Computed values

When tetragonal VMgGe (P4/nmm) is calculated with vdW-DF3-opt1, the density of states within about 0.2 eV of the Fermi level is 0.533 states/eV per atom.
We ran LDA on hexagonal Mo2BSn (P63/mmc) and found that its density of states within about 0.2 eV of the Fermi level is 0.688 states/eV per atom.
We ran GGA-PBEsol on tetragonal Zn2CuZr3 (P4/mmm) and found that its density of states within about 0.2 eV of the Fermi level is 0.846 states/eV per atom, its shear modulus (Hill average) is 31.64 GPa, its Young's modulus (Hill average) is 87.32 GPa, its elastic constant C11 is 143.6 GPa, its elastic constant C12 is 107.7 GPa and its elastic constant C13 is 111.9 GPa.
We ran HSE06 on tetragonal Al4Ti5La (P4/mmm) and found that its density of states within about 0.2 eV of the Fermi level is 0.640 states/eV per atom.
When hexagonal barium disilicide (P6/mmm) is calculated with PBEsol+SOC, the density of states within about 0.2 eV of the Fermi level is 0.601 states/eV per atom and the mean Fermi velocity is 5.594 10⁵ m/s.
We ran vdW-DF-cx on Sc3Ir2Cu (Cmmm) and found that its density of states within about 0.2 eV of the Fermi level is 0.541 states/eV per atom.
We ran GGA-PBEsol on ScAgO (P4/nmm) and found that its density of states within about 0.2 eV of the Fermi level is 0.232 states/eV per atom, its shear modulus (Hill average) is 32.86 GPa, its Young's modulus (Hill average) is 87.72 GPa, its elastic constant C11 is 139.6 GPa, its elastic constant C12 is 90.91 GPa and its elastic constant C13 is 60.08 GPa.
In experiments on unstrained Co2FeSi (L2_1 full Heusler, Fm-3m), the ordered moment is 2.6 μB (for Fe, 300 K, XMCD at L2). We ran r2SCAN+SOC on Co2FeSi (Fm-3m) (+0.75% biaxial strain in the (001) plane) and found that its density of states within about 0.2 eV of the Fermi level is 0.198 states/eV per atom, its largest spin moment on one atom is 3.094 μB and its largest orbital moment on one atom, in size is 0.038 μB.
We ran rev-vdW-DF2 on orthorhombic Ga2Co3Ge (Cmmm) and found that its density of states within about 0.2 eV of the Fermi level is 0.506 states/eV per atom, its spin polarisation near the Fermi level is 35.60 % and its largest spin moment on one atom is 0.527 μB.
When orthorhombic PbHf2 (Cmcm) is calculated with optB88-vdW, the density of states within about 0.2 eV of the Fermi level is 0.821 states/eV per atom.
We ran r2SCAN+rVV10 on tetragonal Al2Cu2Ti (I4/mmm) and found that its density of states within about 0.2 eV of the Fermi level is 0.333 states/eV per atom, its spin polarisation near the Fermi level is 20.61 % and its largest spin moment on one atom is 0.708 μB.
When rhombohedral NiV3Ta2 (R-3m) is calculated with r²SCAN, the density of states within about 0.2 eV of the Fermi level is 1.075 states/eV per atom, the Drude plasma energy (mean over directions) is 3.584 eV, the Drude plasma energy (in the basal plane) is 3.611 eV, the Drude plasma energy (along c) is 3.530 eV, the resistivity times mean free path, ρλ (mean over directions) is 10.72 10⁻¹⁶ Ω m² and the resistivity times mean free path, ρλ (in the basal plane) is 10.72 10⁻¹⁶ Ω m².